Simulation summary

PBE+D3(BJ) predicts that cubic AlAs has a volume of 23 Å^3/atom. Experiment gives it a volume of 22.67 Å³/atom (diffraction).
Stillinger-Weber (force field) gives monoclinic ordered CdSe0.5S0.5 (space group Cm) a volume of 26 Å^3/atom.
PBEsol gives cubic LiZnP (space group F-43m) a volume of 15 Å^3/atom. When it is measured, the volume is 16.08 Å³/atom (diffraction).
PBE gives orthorhombic Nb3VO8 (space group C222) a volume of 12 Å^3/atom.
PET-MAD-S 1.6+D3(BJ) (machine-learned potential) predicts that orthorhombic ordered Zr0.5Ti0.5O2 (space group Pmn2_1) has a volume of 12 Å^3/atom.
PBE+D3(BJ) predicts that monoclinic Ti2Cl3IBr2 (space group Pm) has a volume of 27 Å^3/atom.
PBE predicts that rhombohedral ordered Mg0.5Zn0.5Se (space group R3m) has a volume of 25 Å^3/atom.
vdW-DF2 gives WMoTe4 (space group Pmma) a volume of 30 Å^3/atom.
MACE-MPA-0 (machine-learned potential) gives monoclinic YLaGe2O7 (space group C2) a volume of 15 Å^3/atom.
EAM (force field) predicts that L10 NiAu (remark: doubtful: it relaxed to a cell whose proportions differ from the given one's by over 8%) has a volume of 14 Å^3/atom.
SevenNet-0 (machine-learned potential) predicts that wurtzite ZnS (space group P63mc) has a volume of 20 Å^3/atom. In experiments on ZnS (P63mc), the volume is 19.81 Å³/atom (diffraction).
PBE predicts that B2 NiAl has a volume of 12 Å^3/atom. Measurements on it find a volume of 11.96 Å³/atom (diffraction).
r2SCAN+rVV10 gives monoclinic SnPtS2Se2 (space group Pm) a volume of 22 Å^3/atom.
PBE+D3(BJ) gives monoclinic Ge3Si3P4As2 (space group Cm) a volume of 20 Å^3/atom.
rev-vdW-DF2 predicts that monoclinic ordered PtS0.25Se1.75 (space group Pm) has a volume of 20 Å^3/atom.
SevenNet-l3i5 (machine-learned potential) gives orthorhombic ordered Cd0.25Zn0.75S (space group Amm2) a volume of 23 Å^3/atom.
PBE+D3 predicts that monoclinic CsRb3Ga4S8 (space group C2) has a volume of 30 Å^3/atom.
PET-MAD-S 1.6 (machine-learned potential) predicts that MgIn2S4 (space group Fd-3m) has a volume of 22 Å^3/atom. Experimentally, it has a volume of 21.80 Å³/atom (diffraction).
PBE predicts that tetragonal AlIn2Ga2P5 (space group I-4m2) has a volume of 23 Å^3/atom.
PET-MAD-S 1.6+D3(BJ) (machine-learned potential) predicts that monoclinic YIn3Ga3AlN8 (space group Pm) has a volume of 13 Å^3/atom.
r2SCAN gives hexagonal KSnAs (space group P6_3mc) a volume of 32 Å^3/atom. In experiments on it, the volume is 31.21 Å³/atom (diffraction).
GFN1-xTB (tight binding) gives monoclinic Si6CSn3Ge2 (space group Cm) a volume of 20 Å^3/atom.
PBEsol predicts that monoclinic BeZn3S3Se (space group Cm) has a volume of 19 Å^3/atom.
rigid-ion Morse (force field) gives orthorhombic Zn2Ni2TiSiO8 (space group Imm2) a volume of 10 Å^3/atom.